Simulation summary

Ga3Au3Li in R3m; r2SCAN; calculated density: 10.98 g/cm3; energy relative to competing phases: 67 meV atom⁻¹; cohesive energy: 3.18 eV atom⁻¹; DOS(EF): 0.31 per eV per atom
IrFe in Pm-3m; r2SCAN; K0: 258 GPa
CdGeP2 chalcopyrite; r²SCAN+rVV10; lowest E_f (antisite pair): 1.62 eV
Cu2Sc5 in I4/mmm; r2SCAN; V/N: 21 Å^3/atom
Sn3Dy10Sb3 in P-62m; r²SCAN+rVV10; formation energy per atom: -1.0 eV atom⁻¹
double perovskite CaBa2TeO6; HSE06, of the electrons alone, at long wavelengths; Δn: 0.000; refractive index: 1.880
Nb3Si2 in P4/mbm; r²SCAN+rVV10; modulus of rigidity: 124 GPa; modulus of elasticity: 310 GPa
BiSbO4 in P2_1/c; r²SCAN+rVV10; calculated density: 7.77 g/cm3; energy relative to competing phases: 37 meV atom⁻¹; cohesive energy: 4.35 eV atom⁻¹
Gd7Sc8RhO16 in C2/m; r2SCAN (remark: the magnetic order is undecided); magnetic moment: 0.3 Bohr magnetons per atom
BaAs2Se4 in P2_1/c; derived from HSE06, and from the study of doping limits (r²SCAN+rVV10, against HSE06's band edges); separation of the n-type and p-type Fermi-level pinning energies: 0.82 eV
CeNBr in P4/nmm, interstitial N; the study of a defect (r²SCAN, against HSE06's band edges); defect formation energy at mid-gap under the most favorable growth conditions: 3.30 eV; ΔEf of the interstitial (EF at mid-gap, μ of the pure element): 2.35 eV
Be2La4SrBaO10 in P2_1; r2SCAN; K0: 127 GPa
GaCsO2 in I-42d; r2SCAN; magnetic moment: 0.0 Bohr magnetons per atom
Ba3Ti3O12B2 in P-62m; r2SCAN; formation energy per atom: -3.2 eV atom⁻¹
CuRhSr2 in Amm2; r2SCAN; formation energy per atom: -0.2 eV atom⁻¹
LiAgF2 in R-3m; G0W0 with the Bethe-Salpeter equation (from r²SCAN); lowest G₀W₀-BSE excitation energy at Q = 0: 4.04 eV; theoretical Eb of the optical-gap exciton: 1.33 eV
As2Te2Se in R-3m; HSE06+D3; theoretical minimum direct band gap: 0.70 eV; theoretical SOC-corrected band gap: 0.38 eV; calculated density: 6.52 g/cm3; energy relative to competing phases: -7 meV atom⁻¹; vs observed: As2Te2Se (amorphous): optical gap = 0.83 eV (298 K, glass; edge at 15% transmission, 0.178 cm thick (absorption about 8 cm-1), optical transmission)
kesterite Cu2ZnGeS4 in I-4, (100) surface; r2SCAN; r2SCAN molecular adsorption energy of H2: -0.23 eV
hexagonal Al2SrO4 in P6_3; HSE06; theoretical minimum direct band gap: 5.83 eV; theoretical SOC-corrected band gap: 5.83 eV; vs observed: Al2SrO4 (P21): optical gap = 6.5 eV (onset of fundamental absorption in VUV spectra), band gap = 6.5 eV
stannite ZnCu2SiS4, face: (0 0 1); r²SCAN+rVV10; minimum surface energy among terminations of the (001) plane: 0.68 J/m2
AlZr6N in R-3, (10-11) surface; r2SCAN; surface formation energy: 1.8 J/m2
PbZr2C MAX phase; PBEsol; magnetic moment: 0.0 Bohr magnetons per atom
Sillén X1 phase BiBaO2Br; r2SCAN; V/N: 23 Å^3/atom
Ba3NiO4 in R-3c; HSE06 (remark: the magnetic order is undecided); largest atomic magnetic moment: 1.49 Bohr magnetons; magnetisation μ0M: 0.00 T; ferromagnetic stabilization energy relative to the lowest competing magnetic order: 0.0 meV per magnetic atom
Ni7Cr3 in C2/m, (310) surface; r2SCAN; work function Φ: 4.4 eV
CrGeO4 in Cmmm; r²SCAN+U; largest atomic magnetic moment: 1.91 Bohr magnetons; magnetisation μ0M: 0.41 T; abs((N_↑ − N_↓)/(N_↑ + N_↓)) at EF: 100 %; ferromagnetic stabilization energy relative to the lowest competing magnetic order: 23 meV per magnetic atom
Bi5Se5S2 in C2/m; r²SCAN+rVV10; elongation of the equilibrium crystal habit: 1.05; equilibrium morphology flatness: 1.22; percentage of total facet area from the dominant form in the equilibrium morphology: 23 %; Wulff-averaged surface energy: 0.379 J/m2; 5 nm particle formation energy: -0.285 eV atom⁻¹; sphericity of the equilibrium crystal shape: 0.93
HgBeSi2P4 in I-4; r2SCAN; V/N: 19 Å^3/atom
AgInSiSe4 in I-4; HSE06; theoretical E_gap: 2.3 eV
SnLi2TeO6 in Pnn2; DD-RSH-CAM with spin-orbit coupling; theoretical E_gap: 6.4 eV; vs observed: band gap = 4.0 eV
In2IrCa in Cmcm, (170) surface; r2SCAN; surface formation energy: 0.9 J/m2
Ga4InRh5 in P4/mmm; r2SCAN; calculated density: 10.67 g/cm3; energy relative to competing phases: -5 meV atom⁻¹; cohesive energy: 4.79 eV atom⁻¹; DOS(EF): 0.26 per eV per atom